Computed values

Crystal; Symmetry; Method; Result; measured
InAlO3; R3m; vdW-DF2; "shear modulus (Hill average) 82.56 GPa; Young's modulus (Hill average) 210.8 GPa; elastic constant C11 256.7 GPa; elastic constant C12 114.2 GPa; elastic constant C13 100.2 GPa"; -
Sc3AlN4; R-3m; PET-OMat-S (machine-learned potential); "shear modulus (Hill average) 137.9 GPa; Young's modulus (Hill average) 337.1 GPa; elastic constant C11 399.7 GPa; elastic constant C12 114.8 GPa; elastic constant C13 87.89 GPa; elastic constant C33 439.9 GPa"; -
SnGeS2Se2; Pm; PBE+D3(BJ); "shear modulus (Hill average) 21.93 GPa; Young's modulus (Hill average) 54.99 GPa; Poisson's ratio (Hill average) 0.254"; -
ZrMoSi2; R-3m, No. 166; PET-MAD-S 1.6 (machine-learned potential); "shear modulus (Hill average) 54.27 GPa; Young's modulus (Hill average) 143.7 GPa; elastic constant C11 196.4 GPa; elastic constant C12 84.99 GPa; elastic constant C13 117.9 GPa; elastic constant C33 194.1 GPa"; -
WS3; Pm-3m; PET-MAD-S 1.6 (machine-learned potential); "shear modulus (Hill average) 32.47 GPa; Young's modulus (Hill average) 89.37 GPa; elastic constant C11 242.1 GPa; elastic constant C12 59.34 GPa; elastic constant C44 13.40 GPa; Poisson's ratio (Hill average) 0.376"; -
CaCdCl4; C2/m, No. 12; PET-OMat-S+D3(BJ) (machine-learned potential); "shear modulus (Hill average) 9.19 GPa; Young's modulus (Hill average) 23.71 GPa"; -
BaHf2W2S6; P4/mmm, No. 123; PET-OMAD-S (machine-learned potential); "shear modulus (Hill average) 47.93 GPa; Young's modulus (Hill average) 124.0 GPa; elastic constant C11 273.7 GPa; elastic constant C12 34.35 GPa; elastic constant C13 51.83 GPa; elastic constant C33 125.9 GPa"; -
rhombohedral perovskite potassium niobium oxide; -; PBEsol; "shear modulus (Hill average) 48.84 GPa; Young's modulus (Hill average) 130.6 GPa; elastic constant C11 240.2 GPa; elastic constant C12 95.82 GPa; elastic constant C13 73.00 GPa"; -
LiPO2; R-3m, No. 166; MACE-MPA-0 (machine-learned potential); "shear modulus (Hill average) 23.15 GPa; Young's modulus (Hill average) 63.04 GPa; elastic constant C11 94.92 GPa; elastic constant C12 43.83 GPa; elastic constant C13 74.16 GPa; elastic constant C33 172.3 GPa"; -
PtPb; P63/mmc, No. 194; MACE-MPA-0 (machine-learned potential); "shear modulus (Hill average) 26.59 GPa; Young's modulus (Hill average) 71.90 GPa; elastic constant C11 100.1 GPa; elastic constant C12 65.85 GPa; elastic constant C13 56.74 GPa; elastic constant C33 190.4 GPa"; -
wurtzite cadmium selenide; P63mc, No. 186; PBEsol; "shear modulus (Hill average) 14.81 GPa; Young's modulus (Hill average) 40.58 GPa; elastic constant C11 72.96 GPa; elastic constant C12 44.47 GPa; elastic constant C13 37.97 GPa"; shear modulus 15 GPa (polycrystal, 298 K), Young's modulus 41 GPa (polycrystal, 298 K), C11 74.9 GPa (single crystal, 300 K), C12 45.2 GPa (hexagonal, point group 6mm, single crystal), C13 38.9 GPa
SiGe; P-3m1; MACE-MPA-0 (machine-learned potential); "shear modulus (Hill average) 44.84 GPa; Young's modulus (Hill average) 112.9 GPa; elastic constant C11 142.0 GPa; elastic constant C12 54.07 GPa; elastic constant C13 38.12 GPa; elastic constant C33 157.3 GPa"; -